Computed values

Task: estimate the GFN1-xTB (tight binding) result for B4NP2As [No. 25].
Answer: mean atomic volume 10.7 Å^3/atom

Task: estimate the LDA result for V4TaZr3Ge4 [No. 107] (remark: doubtful: it includes the strain energy of another functional's geometry).
Answer: ΔEf -0.65 eV per atom

Q: What does HSE06 give for HgPb2STe2 [No. 44]?
A: The ΔEf is -0.28 eV per atom.

Q: What does WC give for BeCsAs [No. 194]?
A: The mean atomic volume is 25.7 Å^3/atom.

Task: estimate the WC result for SiSn [No. 187] (-2% isotropic strain within the (0001) plane).
Answer: mean atomic volume 26.0 Å^3/atom

Q: What does HSE06 give for wurtzite beryllium oxide [No. 186] (-0.75% isotropic strain within the (11-20) plane)?
A: The calculated lowest direct bandgap is 9.636 eV.
Measurements on unstrained BeO (wurtzite, P63mc) find a band gap of 10.6 eV.

Task: estimate the HSE06 result for Pb3SnSe4 [R-3m].
Answer: calculated bandgap 0.31 eV

Task: estimate the HSE12 result for CuIr [No. 221].
Answer: calculated bandgap 0.00 eV

Q: What does HSE06 give for Pd3W [No. 194]?
A: The C33 is 433.9 GPa, the C44 is 73.46 GPa, the Poisson's ratio νH in the Hill approximation is 0.334, the longitudinal sound velocity vl (polycrystalline) is 5.082 km s⁻¹, the shear sound speed (polycrystalline) is 2.539 km s⁻¹ and the Debye temperature ΘD from the average sound velocity is 345.9 K.

Task: estimate the PBE0-1/3 result for Lu2Si2O7 [C2/m].
Answer: mean atomic volume 12.5 Å^3/atom
Measurements on it find a volume of 12.51 Å³/atom (293 K, diffraction).

Task: estimate the PBEsol result for Ni2HfCa [No. 123].
Answer: mean atomic volume 17.5 Å^3/atom

Q: What does r²SCAN give for PdBaO3 [No. 186]?
A: The direction-averaged optical dielectric constant is 5.292 and the isotropically averaged refractive index n(λ → ∞) is 2.300.